CdMgSSe in Pmm2
functional: DFT (PBEsol)
E_form: -0.95 eV/atom

Hf2SnSiO8 in I-4m2, +2% biaxial strain in the (001) plane, other dimensions held
functional: PBE0@PBE
calculated E_gap: 5.91 eV

CaAl2HfO6 in R32
functional: DFT (PBEsol)
calculated density: 6.258 g/cm^3
average nearest-neighbor distance: 1.931 Å
unit-cell edge length a: 5.205 Å
lattice constant c: 12.50 Å
average distance from the Ca site to its 3 nearest neighbors: 2.223 Å

3C-carborundum in F-43m
functional: DFT-LDA
cell volume per atom: 10.3 Å³ per atom
measured: volume = 10.35 Å³/atom (diffraction)

monoclinic C1 Ge4 Sn1 in P21
functional: DFT (PBEsol)
E_form: 0.29 eV/atom

anti-CdCl2-type dicesium oxide in R-3m, under biaxial strain of -1.2% in the (0001) plane
functional: DFT (PBEsol)
remark: without LO-TO splitting
highest phonon wavenumber at q = 0 (without LO–TO splitting): 298 cm-1

Sr3SiS in P3m1, at 2 GPa
functional: PET-OMAD-S (machine-learned potential)
cell volume per atom: 30.2 Å³ per atom

BaSrTi2O6 in P4/mmm, at 1.5 GPa
functional: PBEsol+U
CBM effective mass: 0.61 mₑ

monoclinic SnMoO5 (tin molybdenum oxide) in P21/m
functional: rev-vdW-DF2
cell volume per atom: 12.7 Å³ per atom

rhombohedral Ag4 Ba1 Bi4 Hf2 Sr1 in R3m
functional: DFT (PBE)
calculated E_gap: 0.00 eV

CuNi2O3 in P-3m1
functional: r2SCAN meta-GGA
total magnetic moment per atom: 0.50 Bohr magnetons per atom

tetragonal Fe2Ge3 (iron germanide) in P-4c2, in the unit cell of Ru2Ge3
functional: r2SCAN meta-GGA
highest spin moment of any atom: 2.342 Bohr magnetons

orthorhombic ordered Sr0.5Ca0.5H2 in Pmn21
functional: DFT (PBEsol)
unit-cell edge length a: 3.679 Å
b-axis length: 6.037 Å
lattice constant c: 6.935 Å
calculated density: 2.840 g/cm^3
average nearest-neighbor distance: 2.335 Å

tetragonal Br5 Ge2 K1 in I4/mcm, in the unit cell of KSn2Br5
functional: r2SCAN meta-GGA
average nearest-neighbor distance: 2.690 Å
average distance from the Ge site to its 8 nearest neighbors: 3.213 Å

tetragonal Ga2 S2 Te1 in I41md, under biaxial strain of +1.6% in the (001) plane
functional: DFT-LDA
CBM effective mass: 0.39 mₑ

alpha-PbF2 in Pnma
functional: DFT (PBE)
cell volume per atom: 17.0 Å³ per atom
measured: volume = 15.91 Å³/atom (diffraction)

WSSe in P3m1
functional: PBE+D3(BJ)
calculated E_gap: 0.59 eV
measured: WSSe (P3m1): optical gap = 1.84 eV (film, 1 layer, photoluminescence band centre)

Ba2SeS in P4/mmm, +1.2% biaxial strain in the (001) plane
functional: DFT (PBEsol)
strain along the (001) plane normal: -0.352 %

hexagonal intermetallic SmAuSn in P63mc
functional: DFT (PBEsol)
unit-cell edge length a: 4.733 Å
lattice constant c: 7.420 Å
calculated density: 10.75 g/cm^3
average nearest-neighbor distance: 2.898 Å

NbSe2, sheet
functional: DFT (PBE)
workfunction: 5.53 eV

cubic Ba1 O6 Sn1 Sr1 Ti1 in F-43m, under biaxial strain of -1.5% in the (001) plane
functional: HSE06+D3(BJ)-ATM
calculated direct band gap: 5.067 eV

rhombohedral intermetallic Cu2Pt in R32
functional: DFT (PBEsol)
mean density of states in a window of roughly ±0.2 eV centred on EF: 0.510 states/eV per atom

orthorhombic ordered Mo0.75W0.25S2 in Imm2
functional: rev-vdW-DF2
E_form: -1.02 eV/atom

Cs3LuBr6 in Fm-3m
functional: r2SCAN meta-GGA
cell volume per atom: 45.6 Å³ per atom

L12-ordered NiPd3
functional: rev-vdW-DF2
wavenumber of the lowest-lying optical phonon at the Brillouin zone centre (negative if imaginary): 146.6 cm-1

orthorhombic As1 Cu3 P1 in Pmm2
functional: PET-MAD-S 1.6 (machine-learned potential)
B0: 98 GPa

orthorhombic In1 Sb1 Se1 Te2 in Imm2
functional: r2SCAN meta-GGA
mean density of states in a window of roughly ±0.2 eV centred on EF: 0.427 states/eV per atom

zinc-blende Si0.5Ge0.5 in F-43m, at 2 gigapascals
functional: r2SCAN meta-GGA
cell volume per atom: 20.8 Å³ per atom

L12 yttrium trialuminide in Pm-3m
functional: AM05
cell volume per atom: 18.7 Å³ per atom

BaBrI in F-43m, at 2 GPa
functional: MACE-MPA-0+D3(BJ) (machine-learned potential)
cell volume per atom: 39.7 Å³ per atom

orthorhombic Ga2AlAs3 (gallium aluminum arsenide) in Imm2, uniaxial strain ε = -1.6% along [010]
functional: PET-OMat-S (machine-learned potential)
cell volume per atom: 23.5 Å³ per atom

hexagonal Al2InGaO6 (aluminum indium gallium oxide) in P-6m2
functional: r2SCAN meta-GGA
remark: doubtful
hole effective mass (harmonic mean over directions): 1.666 mₑ